First-principles data

DFT-PBEsol gives MgHg₄S₃Te₂ [R3m] a cell volume per atom of 28.5 Å3/atom.
PET-OMat-S (machine-learned potential) gives HfCuSi₂ [P4/nmm] a cell volume per atom of 15.3 Å3/atom.
r2SCAN+rVV10 predicts that Y₂PTe [C2/m] has a cell volume per atom of 25.7 Å3/atom.
PET-OMat-S (machine-learned potential) predicts that Ag3AuTe2 [R32] has a cell volume per atom of 26.0 Å3/atom. In the lab, Ag3AuTe2 (I4132) shows a volume of 23.37 Å³/atom (diffraction).